DFT results

trigonal PbLaSbO6 in P312 by revTPSS -> theoretical smallest direct gap 2.476 eV
rhombohedral AgPt in R-3m, lattice fixed to that of PtPd by HSE06 -> theoretical band gap 0.00 eV
orthorhombic NaK3Cl4 in Cmmm by LDA -> mean electronic relative permittivity 2.454, long-wavelength refractive index (mean over directions) 1.566
hexagonal LiCaP in P6_3/mmc by HSE06 (remark: without LO-TO splitting) -> highest zone-center phonon frequency 466 cm⁻¹
hexagonal CdTe, [11-20], [1-100] shear strain component = +1.5% by LDA (remark: without LO-TO splitting) -> highest zone-center phonon frequency 159 cm⁻¹ [experimental value: unstrained CdTe (F-43m): highest zone-centre phonon = 141 cm⁻¹ (Raman scattering)]
orthorhombic InGaNAs in Pmn2_1, (001) in-plane biaxial strain of -1% by PBEsol -> density of states within about 0.2 eV of the Fermi level 0.029 states/eV per atom, energy relative to the unstrained cell 1.441 meV/atom, mean in-plane stress, positive in tension -1.237 GPa
BN in P-6m2, -3% uniaxial strain along [1-100] by r²SCANh -> theoretical smallest direct gap 5.873 eV [experimental value: BN (hexagonal (layered), P63/mmc): smallest direct gap = 6.42 eV (film, 300 K, photocurrent excitation spectroscopy)]
monoclinic BiAg3S4 in C2/m by MACE-MPA-0 (machine-learned potential) (remark: doubtful: the cell is unstable against strain in DFT) -> shear modulus (Hill average) 14.65 GPa, Young's modulus (Hill average) 40.24 GPa, Poisson's ratio (Hill average) 0.373, longitudinal speed of sound in a polycrystal 3.354 km/s, transverse speed of sound in a polycrystal 1.508 km/s, elastic Debye temperature 182.7 K
tetragonal Al4AsSe3 in I4/mmm by HSE06 -> lowest optical phonon at the zone centre (negative if imaginary) 88.79 cm⁻¹
rhombohedral AuBa2O2Cl in R-3m by HSE06 -> theoretical band gap 3.60 eV
monoclinic Zn2CdRbKSe4 in Cm by optB88-vdW (remark: doubtful) -> hole mass (harmonic mean over directions) 0.738 m_e
tetragonal PdFeMn in I4mm by RPA@PBEsol (remark: not the ground state; doubtful: it includes the strain energy of another functional's geometry) -> formation energy -0.08 eV per atom